[r2SCAN+rVV10] Ti2WS8 (space group Pm): atomic volume = 19 Å3/atom
[r2SCAN, of the electrons alone, at long wavelengths] TlI5 (space group P-1): optical index n = 2.908, double refraction = 2.122
[r2SCAN+rVV10] Li2ZnGeO4 (space group Pc): atomic volume = 11 Å3/atom
[r2SCAN with spin-orbit coupling] BaPb2Bi2Sb2 (space group R-3m): E_inv (r2SCAN, negative for inverted bands) = -1.01 eV
[r2SCAN] ordered Hf0.5Ti0.5O2 (space group C2/c): theoretical density = 7.66 g cm⁻³, energy above the convex hull of competing phases = 6 meV per atom, cohesion energy = 7.29 eV per atom; vs lab value: Hf0.5Ti0.5O2 (Pbcn): density = 7.21 g/cm³
[r2SCAN] Cs3BAs2 (space group C2/c): ε_∞ (r2SCAN) = 4.47
[r2SCAN, of the electrons alone, at long wavelengths] SbBO3 (space group P21/c): optical index n = 1.869, double refraction = 0.285
[r2SCAN] LiDyTi2O6 (space group Pmc21): static k value = 30
[PBEsol] Li7Ge2 (space group P-3m1): total magnetic moment per atom = 0.0 μ_B/atom
[HSE06+D3] WMo2Te6 (space group P-6m2): theoretical smallest direct band-gap energy E_g,dir = 1.61 eV, theoretical density = 8.27 g cm⁻³, energy above the convex hull of competing phases = 78 meV per atom
[r2SCAN] Nb4CoGe (space group P4/mcc): E_form = -0.3 eV per atom
[PBE] Li2ScIn (space group Fm-3m): theoretical density = 3.96 g cm⁻³, energy above the convex hull of competing phases = 15 meV per atom, cohesion energy = 2.68 eV per atom, density of states at the Fermi level = 0.29 per eV per atom
[r2SCAN] ZnAl7 (space group Fm-3m): E_form = 0.0 eV per atom
[r2SCAN+rVV10] rhombohedral perovskite CsGeBr3: theoretical density = 4.26 g cm⁻³, energy above the convex hull of competing phases = -28 meV per atom, cohesion energy = 3.10 eV per atom
[linear response in PBEsol] Ti2Ru (space group I4/mmm): λ_ep = 0.40
[r2SCAN+rVV10] K4BeP2 (space group R-3m): atomic volume = 32 Å3/atom; vs lab value: volume = 32.36 Å³/atom (diffraction)
[r2SCAN+rVV10] LiAgI2 (space group P-4m2): E_form = -0.8 eV per atom
[a calculation of effective masses (r2SCAN on HSE06's structure, without spin-orbit coupling)] YCuAsI (space group P-3m1): average hole effective mass = 1.72 m_e, DOS effective mass of electrons m_de = 3.39 m_e, electron effective mass in the lightest direction = 0.62 m_e, splitting between the lowest and next conduction bands at the conduction band minimum = 0.63 eV, hole density-of-states effective mass = 4.06 m_e, minimum eigenvalue of the hole effective-mass tensor = 1.28 m_e
[r2SCAN+rVV10] PbAl2I2Br6 (space group C2/m): static k value = 7
[PBEsol] SrZn2 (space group Imma): total magnetic moment per atom = 0.0 μ_B/atom
[r2SCAN+rVV10] rock salt ScN (space group Fm-3m): theoretical density = 4.33 g cm⁻³, energy above the convex hull of competing phases = -289 meV per atom, cohesion energy = 6.76 eV per atom; vs lab value: density = 4.21 g/cm³ (cubic, theoretical (fully dense) density), cohesive energy = 6.7 eV per atom (rock-salt)
[r2SCAN] CaZn2P2 (space group P-3m1): static k value = 18
[r2SCAN] K4Nb3SbO12 (space group Cm): atomic volume = 13 Å3/atom
[r2SCAN] Nb8C7 (space group Fm-3m): theoretical density = 7.72 g cm⁻³, energy above the convex hull of competing phases = 45 meV per atom, cohesion energy = 7.62 eV per atom, density of states at the Fermi level = 0.39 per eV per atom